Calculations on tetragonal TaNiRhZn (I4̄m2, #119) with SevenNet-l3i5 (machine-learned potential) (remark: doubtful: it relaxed to a cell whose proportions differ from the given one's by over 8%; without LO-TO splitting) yield a highest zone-center phonon frequency of 186 cm-1.
Calculations on orthorhombic Fe₂PtPd (Cmmm, #65) with DFT-r2SCAN (remark: without LO-TO splitting) yield a highest zone-center phonon frequency of 251 cm-1.
Calculations on tetragonal CaMgZn₂Ga (I4̄m2, #119) with DFT-PBEsol (remark: without LO-TO splitting) yield a highest zone-center phonon frequency of 254 cm-1.
With DFT-HSE06, we obtain for cubic Zr₆AgIn (Pm3̄, #200) (remark: without LO-TO splitting) a highest zone-center phonon frequency of 251 cm-1.
Calculations on tetragonal Nb₂Cu (I4/mcm, #140) with PET-OMat-S (machine-learned potential) (remark: without LO-TO splitting) yield a highest zone-center phonon frequency of 293 cm-1.
Calculations on tetragonal AgBiF₄ (I4₁/amd, #141) with CAM-B3LYP (remark: without LO-TO splitting) yield a highest zone-center phonon frequency of 426 cm-1.
Calculations on monoclinic Sn₄SSe₂Te (P2/m, #10) with PET-MAD-S 1.6 (machine-learned potential) (remark: without LO-TO splitting) yield a highest zone-center phonon frequency of 145 cm-1.
Calculations on fluorite-type PtIn₂ (uniaxial strain ∥ [110]: +0.75%) with MACE-MPA-0 (machine-learned potential) (remark: without LO-TO splitting) yield a highest zone-center phonon frequency of 131 cm-1.
Calculations on β-CuI (P3̄m1, #164) with r²SCAN+D3(BJ) (remark: without LO-TO splitting) yield a highest zone-center phonon frequency of 168 cm-1. Experimentally, CuI (F-43m) has a highest zone-centre phonon of 133 cm⁻¹ (single crystal, 80 K, Raman).
With r²SCAN+D3(BJ)-ATM, we obtain for rhombohedral K₃AuC₄N₄ (R3c, #161) (remark: without LO-TO splitting) a highest zone-center phonon frequency of 2147 cm-1.
With DFT-HSE06, we obtain for monoclinic KMgCuS₂ (P2/c, #13) (under an applied pressure of 4.5 GPa) (remark: without LO-TO splitting) a highest zone-center phonon frequency of 432 cm-1.
Calculations on orthorhombic WNi₂ (Immm, #71) (ε_biax = +1% in the (001) plane) with SevenNet-0 (machine-learned potential) (remark: without LO-TO splitting) yield a highest zone-center phonon frequency of 224 cm-1.
Calculations on rock-salt PbSe (ε_biax = -0.5% in the (110) plane) with rVV10 (remark: without LO-TO splitting) yield a highest zone-center phonon frequency of 48 cm-1. In the lab, unstrained PbSe (rock-salt, Fm-3m) shows a zone-centre TO phonon of 5.5 meV.
With DFT-PBEsol, we obtain for TiZrZn2 (Fm-3m) (remark: without LO-TO splitting) a highest zone-center phonon frequency of 229 cm-1.
With BEEF-vdW, we obtain for hexagonal ScCd₂ (P6/mmm, #191) (with the lattice vectors of ScZn₂) (remark: without LO-TO splitting) a highest zone-center phonon frequency of 271 cm-1.
Calculations on rhombohedral InAlSb₂ (R3m, #160) with PET-MAD-S 1.6 (machine-learned potential) (remark: without LO-TO splitting) yield a highest zone-center phonon frequency of 317 cm-1.
Calculations on orthorhombic ZrRhPdAu (Pmmm, #47) with DFT-HSE06 (remark: without LO-TO splitting) yield a highest zone-center phonon frequency of 198 cm-1.
With DFT-r2SCAN, we obtain for Mn (R-3m) (at 10 GPa) (remark: without LO-TO splitting) a highest zone-center phonon frequency of 308 cm-1.
With MACE-MPA-0+D3(BJ) (machine-learned potential), we obtain for rhombohedral Rb₂InAsI₆ (R3, #146) (under an applied pressure of 1 GPa) (remark: without LO-TO splitting) a highest zone-center phonon frequency of 130 cm-1.
Calculations on tetragonal BaCuZn₃ (I4mm, #107) with PET-OMAD-S (machine-learned potential) (remark: doubtful: it relaxed to a cell whose proportions differ from the given one's by over 8%; without LO-TO splitting) yield a highest zone-center phonon frequency of 169 cm-1.
Calculations on tetragonal Mg₃ZnSe₄ (I4̄2m, #121) with SevenNet-0 (machine-learned potential) (remark: without LO-TO splitting) yield a highest zone-center phonon frequency of 270 cm-1.
Calculations on orthorhombic Ta₂NbAsP₂ (Amm2, #38) with PET-OMAD-S (machine-learned potential) (remark: without LO-TO splitting) yield a highest zone-center phonon frequency of 374 cm-1.
With DFT-r2SCAN, we obtain for tetragonal WCu₂ (I4/mmm, #139) (with the lattice vectors of TaCu₂) (remark: without LO-TO splitting) a highest zone-center phonon frequency of 216 cm-1.
With DFT-PBEsol, we obtain for antifluorite K₂Te (uniaxial strain ∥ [001]: +3%) (remark: without LO-TO splitting) a highest zone-center phonon frequency of 111 cm-1.